Calculated properties

When Mg substituting for In in PdNiIn4 in Fmmm (1 in 16) is calculated with PBEsol, the density of states within about 0.4 eV of the Fermi energy is 0.448 states/eV per atom.
When the (010) surface plane of Bi2Ba5O2 in #12 (11.1-Å-thick slab) is calculated with MACE-MPA-0+D3(BJ) (machine-learned potential), the surface energy is 0.5 J m-2.
When Bi substituting for Nb in Cs2NbBr2I4 in I4/mmm (1 in 4) is calculated with PBEsol+DMFT, the largest local d moment surviving at long times in the paramagnet is 0.981 μ_B and the largest unscreened (instantaneous) d-shell local moment is 1.746 μ_B.
When a 2D sheet of HfIn2Se3 in #11 (thickness 1 layer) is calculated with r2SCAN+rVV10, the theoretical electronic band gap is 0.7 eV.
When Au2Pt3 in #166 is calculated with PET-OMat-S (machine-learned potential) (remark: without LO-TO splitting), the highest optical phonon frequency at Γ is 165 cm-1.
We ran PBEsol on an aluminum dopant on a silicon site (site 3 of 3) in Ni3Co2Si10 in #139 (doped with 5% aluminum) (remark: doubtful) and found that its density of states within about 0.4 eV of the Fermi energy is 0.214 states/eV per atom.
We ran r2SCAN on a neutral Sn-on-Zr antisite in HfZrSnN in P-6m2 (32-atom cell) and found that its density of states within about 0.4 eV of the Fermi energy is 0.414 states/eV per atom.
When V substituting for Ti (6-fold site) in Ti5PdSb2 in C2/c (1 in 20) is calculated with r2SCAN, the cell length a is 11.65 Å, the unit cell dimension b is 10.43 Å, the lattice constant c is 5.191 Å, the mean distance between the dopant and its 6 nearest neighbours is 2.651 Å and the ΔV_atom/V_atom is -0.728 %.
When Y2Ir3Ga in P63/mmc is calculated with BEEF-vdW, the density of states within about 0.4 eV of the Fermi energy is 0.613 states/eV per atom.
When the (10-10) surface plane of Ti6N2O in #162 (17.8-Å-thick slab) is calculated with SevenNet-l3i5 (machine-learned potential), the surface energy is 1.7 J m-2.
When a platinum dopant on a nickel site (next to 4 Al, 4 Ni, 2 Ru and 4 Ti) in Al3Ni2Ru3Ti2 in #99 (substitution level 1/8) is calculated with PBEsol, the substitution energy E_sub is -1.0 eV.
When BeZnCuGaS4 in I-4 is calculated with LDA+U, the CBM effective mass is 0.22 m_e.
We ran HSE06 on a neutral copper interstitial defect in SnAgCsCl6 in #149 (relative to the pure elements, supercell of 27 atoms) and found that its defect formation energy is 0.6 eV.
When a neutral oxygen-site vacancy (site 2 of 4) in TiHfPb2O6 in #8 (relative to the pure elements, supercell of 30 atoms) is calculated with r2SCAN+rVV10, the defect formation energy is 5.6 eV.
We ran HSE06 on Zr substituting for V (next to 3 Ge and 7 Si) in V2Mo2Ge3Si5 in Amm2 (1 in 6) and found that its density of states within about 0.4 eV of the Fermi energy is 0.265 states/eV per atom.
When a tungsten dopant on a titanium site (site 1 of 2) in MoTi4C5 in #166 (substitution level 1/16) is calculated with HSE06 (remark: doubtful: it includes the strain energy of another functional's geometry), the substitution energy E_sub is 1.6 eV.
We ran HISS on the (11-20) surface plane of AuLaAs in #156 (4.4-Å-thick slab) and found that its electron work function is 4.0 eV.
When K2HOCl in #11 is calculated with SevenNet-0 (machine-learned potential), the formation energy from the elements is -1.6 eV per atom.
We ran PET-MAD-S 1.6 (machine-learned potential) on FrNaLiP in Pmn21 and found that its highest Gamma-point phonon wavenumber of the calculated cell is 320.3 cm-1 and its ΔE_mix vs. Pmmn FrNa2P and Pmmn FrLi2P is 48.13 meV per atom.
When neutral palladium on the tin site in Sn2AuPd3Sb6 in #148 (relative to the pure elements, supercell of 24 atoms) is calculated with SevenNet-0 (machine-learned potential), the defect formation energy is 0.3 eV.
We ran r2SCAN+D3(BJ)-ATM on the (100) surface plane of Al5Pd2Zr in #139 (4.1-Å-thick slab) and found that its surface energy is 1.9 J m-2.
We ran r2SCAN+D3(BJ) on a neutral strontium-site vacancy (site 1 of 2) in AuSr8P5 in #82 (calculated in a cell of 28 atoms) and found that its total magnetization of the cell is 2 μ_B and its highest spin moment of any atom is 0.466 μ_B.
We ran M08-HX on stannite SnCdCu2Se4 (remark: doubtful) and found that its theoretical width of the largest electronic gap close to E_F is 3.258 eV. Measurements on it find a band gap of 0.96 eV.
We ran r2SCAN on Au substituting for Cu (site 1 of 4) in Pt5Cu4 in P1 (1 in 16) and found that its cell length a is 4.678 Å, its unit cell dimension b is 4.697 Å, its lattice constant c is 6.022 Å, its mean distance between the dopant and its 12 nearest neighbours is 2.736 Å and its ΔV_atom/V_atom is 1.188 %.